First-principles data

Formula, Space group, System, Functional, Remark, Result, experiment
Cd5S3Se2 (11-20), "R3m, rhombohedral", thickness t = 4.3 Å, revPBE+D3, -, ionization potential 5.87 eV, -
CeCuSb2 (100), "P4/nmm, tetragonal", thickness t = 8.7 Å, PBEsol, -, spin polarisation near the Fermi level 58.12 %; largest spin moment on one atom 0.759 μB, -
YB6 (111), "Pm-3m, cubic", thickness t = 9.5 Å, PET-OMat-S (machine-learned potential), -, surface energy 1.43 J/m2, -
YSc3AlGaN6, "C2, monoclinic", -, PBE0, doubtful: it includes the strain energy of another functional's geometry, energy of mixing from YSc4GaN6 and YAl4GaN6 in the C2 structure 30.34 meV/atom, -
ScTeI, -, "Sb replacing Te in a sheet, 25% Sb doping", PBEsol, doubtful, work function 5.39 eV, -
In3N2As, "P63mc, hexagonal", "neutral As antisite on the In site (next to 4 N), periodic cell with 36 atoms", PBE+D4, -, theoretical gap between filled and empty levels 0.000 eV, -
SiWN2 (11-20), "P3m1, trigonal", thickness t = 5.8 Å, PBE, -, surface energy 1.89 J/m2, -
Al2SiO5, "Cmcm, orthorhombic", -, r²SCAN, -, theoretical band gap 6.59 eV, "Al2SiO5 (Pnma): band gap 9.1 eV (single crystal, XPS valence edge plus core-level electron energy loss onset)"